DFT results

GGA-PBEsol gives HfTi7B4N4 in Cm, #8 a DOS within ~0.4 eV of EF of 0.374 states/eV per atom. rVV10 gives C11H7N in P2_1, #4 (at 3 GPa) an atomic volume of 8.5 Å3/atom. When C11H7N (P21) at ambient pressure is measured, the volume is 10.20 Å³/atom (100 K, diffraction). r²SCAN gives Sr2In2O2S3 in C2/m, #12 an electron effective mass m* of 0.27 m_e. DFT-LDA predicts that Cu2TiSeTe2 in Cmc2_1, #36 (remark: doubtful: it includes the strain energy of another functional's geometry) has a formation energy per atom of -0.37 eV/atom. DFT-LDA predicts that SrMgSi4 in P6/mmm, #191 has a formation energy per atom of -0.16 eV/atom. GGA-PBEsol gives NbAg4 in I4/m, #87 a formation energy per atom of 0.27 eV/atom. rev-vdW-DF2 gives PF3 in Ama2 (+1.5% biaxial strain in the (100) plane, other dimensions held) (remark: doubtful) a reciprocal of the direction-averaged inverse hole effective mass of 6.574 m_e. r²SCAN gives Y2Ni4In3 in P-3m1, #164 (on the lattice of Y2Pd4In3) a DOS within ~0.2 eV of EF of 0.674 states/eV per atom. TM predicts that In5GaNAs5 in Cm, #8 (at 2 GPa) has a calculated bandgap energy of 0.00 eV. DFT-LDA gives Hg2Ge2Sb3P in C2, #5 (remark: doubtful: it includes the strain energy of another functional's geometry) a formation energy per atom of 0.10 eV/atom. HSE predicts that Sc2AlBN4 in Pm (on the lattice of Ga2AlBN4) has a calculated bandgap energy of 3.19 eV. GGA-PBEsol predicts that TaMoAsP in Imm2, #44 (+0.75% uniaxial strain along [100]) has a DOS within ~0.2 eV of EF of 0.380 states/eV per atom, an average Fermi velocity of 4.861 10⁵ m/s, a ΔE vs. the undeformed cell of 0.739 meV atom⁻¹ and a σ (uniaxial, tension positive) of 2.044 GPa. rev-vdW-DF2 gives TiMoS2Te2 in P-6m2 (+0.75% biaxial strain in the (0001) plane) a DOS within ~0.2 eV of EF of 0.697 states/eV per atom, a spin polarisation in the vicinity of the Fermi level of 27.91 %, a max. atomic spin moment ms of 0.182 Bohr magnetons, a ΔE vs. the undeformed cell of 0.925 meV atom⁻¹ and an average in-plane stress (σxx + σyy)/2 (tensile > 0) of 1.074 GPa. WC gives Mg2Cd3Se4Te in Imm2, #44 an electron effective mass m* of 0.11 m_e. DFT-LDA predicts that MnCoZn2 in I4/mmm, #139 (at 9 GPa) has an atomic volume of 11.1 Å3/atom. r²SCAN gives Au4CuIn in F-43m, #216 a DOS within ~0.2 eV of EF of 0.351 states/eV per atom. GGA-PBEsol predicts that NpNi2 in R-3m, #166 has a formation energy per atom of -0.06 eV/atom. rev-vdW-DF2 gives H5NCl2 in Imm2, #44 (+5.4% shear strain between [010] and [001]) a ΔE vs. the undeformed cell of 0.339 meV atom⁻¹ and a shear stress σs of 0.142 GPa. BEEF-vdW predicts that IrIn2BiO8 in Cmmm, #65 (-0.8% biaxial strain in the (001) plane) has a net magnetic moment μ of 0.15 μB per atom. r²SCAN gives BaAuBi in P6_3/mmc, #194 a crystallographic density Dx of 9.098 g/cc, a mean nearest-neighbor separation of 3.129 angstrom, a lattice constant a of 4.929 angstrom, a c lattice constant of 9.427 angstrom and a mean Ba-site bond distance (CN = 12) of 3.695 angstrom. As measured, it has a = 4.886, c = 9.241 Å (diffraction). HISS gives a sheet of TiSnTeS3 (remark: doubtful: this k-mesh is coarse for a metal) an E_vac − EF of 5.83 eV. rMS-RPBEl predicts that Ta2AlC in P6_3/mmc, #194 (at 15 GPa) has a DOS within ~0.2 eV of EF of 0.301 states/eV per atom. HSE06+D3(BJ) gives ZrMo3S6Te2 in P3m1 (remark: doubtful: it includes the strain energy of another functional's geometry) a formation energy per atom of -0.92 eV/atom. mBEEF gives Sr2MgH6 in P-3m1, #164 (+1% uniaxial strain along [11-20]) (remark: doubtful) a reciprocal of the direction-averaged inverse hole effective mass of 1.034 m_e. HSE06+D3 predicts that C6H18AlCl3N2 in Pnma (+2% uniaxial strain along [100], other dimensions held) has an electron effective mass m* of 1.12 m_e. rev-vdW-DF2 predicts that Sb4MnSe8 in R-3m, #166 (remark: doubtful: it includes the strain energy of another functional's geometry) has a formation energy per atom of -0.21 eV/atom. HSE gives Ni2AgSb in P4/mmm, #123 a bulk elastic modulus of 140 GPa. DFT-LDA predicts that VScO3 in P6_3/mmc, #194 has a DOS within ~0.2 eV of EF of 0.930 states/eV per atom, a spin polarisation in the vicinity of the Fermi level of 100 % and a max. atomic spin moment ms of 1.656 Bohr magnetons. HSE gives rock-salt InP in Fm-3m a DOS within ~0.2 eV of EF of 0.415 states/eV per atom and an average Fermi velocity of 8.264 10⁵ m/s. GGA-PBEsol gives Nb3Hf2Ta3C8 in P2/m, #10 (remark: without LO-TO splitting) a highest Γ-point phonon frequency of 702 cm-1. PBEsol+DMFT gives CoPt in P-3m1, #164 (-0.5% biaxial strain in the (0001) plane) a largest screened d-shell local moment in the paramagnetic phase of 1.218 Bohr magnetons, a largest instantaneous d-shell magnetic moment of 1.774 Bohr magnetons and a quasiparticle mass enhancement of 2.608. HSEsol predicts that Sc6SnGeTe4 in C2/m, #12 has a DOS within ~0.4 eV of EF of 0.358 states/eV per atom.